First-principles data

formula	symmetry	case	experiment	functional	remark	result
TiPt₃Si₄	Pm	neutral vacant Si site (site 3 of 4), 32-atom cell, from the pure elements	-	PET-OMAD-S (machine-learned potential)	-	defect formation energy 2.1 eV
Ru2NiSi6	Immm	(100) surface, 5.8 Å film	-	PBEsol	-	work function 4.8 eV
BaSrTi₂O₆	I4mm	-	-	r2SCAN	doubtful: it includes the strain energy of another functional's geometry	energy of formation -3.4 eV per atom
WAl₁₂	Im3̄	In dopant on an Al site, 1 in 24	-	optB86b-vdW	-	density of states within about 0.4 eV of the Fermi level 0.331 states/eV per atom
Ba₂SrCaTi₄O₁₂	Imm2	-	-	LDA	-	density 5.493 g/cm³; mean distance to the nearest neighbour 2.042 Å; lattice constant a 5.522 Å; lattice constant b 15.53 Å; lattice constant c 5.541 Å; mean distance from Sr to its 12 nearest neighbours 2.725 Å
La2ScAlO6	R-3	-	-	PBE	-	lowest optical phonon at the zone centre (negative if imaginary) 25.34 cm⁻¹; mean electronic relative permittivity 4.911
MoWS₂Te₂	P3m1	neutral vacant Te site (next to 3 Mo), 24-atom cell	-	PBE+D3(BJ)	-	mean outward shift of the defect site's first shell of neighbours -0.052 Å; largest shift of a host atom 0.074 Å
CdI₂	R3m	two-dimensional crystal, 3 layers	bulk CdI2 (phase not stated): band gap = 3.5 eV	HSE06+D3(BJ)	-	theoretical band gap 3.3 eV
Ba₂ZrTiO₆	P4mm	neutral vacant O site (next to 2 Zr), 40-atom cell	-	r²SCAN+D3(BJ)-ATM	doubtful: the moment doesn't fit the electron count, so bands are partly filled on this k-mesh	net spin moment of the cell 1.111 μB; largest spin moment on one atom 0.058 μB
Ge	P3̄m1	substitutional In atom, under -2% of biaxial strain in the (0001) plane, 1 in 36	-	PBE	doubtful	lattice constant c 6.780 Å; mean distance from the doped site to its 4 nearest neighbours 2.575 Å; change in volume per atom 0.414 %
Y6O8Cl	P1	far pair	-	PBE	-	shortest distance between the two Cl atoms 4.881 Å
Al₂SbAs	Pmc2₁	-	-	PW91	-	hole mass (harmonic mean over directions) 0.229 m_e
η-AuSn₄(001) slab	Ccce	13.1 Å film	-	r2SCAN	-	work function 4.4 eV
TiSiC₂(112̄0) slab	P3m1	9.7 Å film	-	PBEsol	-	theoretical smallest direct gap 0.964 eV
cubic perovskite BaSnO₃	-	-	band gap = 3.15 eV (powder, diffuse reflectance)	HSE06@PBE	-	theoretical widest gap near the Fermi level 2.502 eV; theoretical gap between filled and empty levels 2.502 eV
monoclinic InGaO₃	C2/m	-	-	PBEsol	-	energy of formation -1.8 eV per atom
HfZrTiNi₃Sn₃	Cm	-	-	SevenNet-0 (machine-learned potential)	-	volume 19 Å³ per atom
wurtzite GaP(101̄0) slab	-	10.1 Å film	GaP (wurtzite, P63mc): band gap = 2.13 eV (nanostructure, 4 K)	PBE	-	theoretical band gap 1.5 eV
NbSe2	P63/mmc	sheet, 3 layers	NbSe2 (P63/mmc): work function = 5.9 eV	rev-vdW-DF2	-	work function 5.8 eV
β-NaS(112̄0) slab	-	11.1 Å film	-	PBEsol	-	mean distance to the nearest neighbour 2.466 Å; distance between the film's outermost nuclei 8.828 Å; shortest distance between two atoms 2.159 Å
Ta₂WMo₃	Amm2	-	-	PBE	-	density of states within about 0.2 eV of the Fermi level 0.515 states/eV per atom
Heusler TiCo₂Sn(110) slab	Fm3̄m	6.4 Å film	-	r2SCAN	doubtful	work function 4.4 eV
Hf₂TiS₆	P3̄m1	In dopant on a Hf site, 12.5% In	-	HSE06	doubtful	net spin moment of the cell 0.500 μB; largest spin moment on one atom 0.052 μB
In₂NAs	P4̄m2	neutral vacant As site, 32-atom cell	-	PBEsol	doubtful	density of states within about 0.4 eV of the Fermi level 0.178 states/eV per atom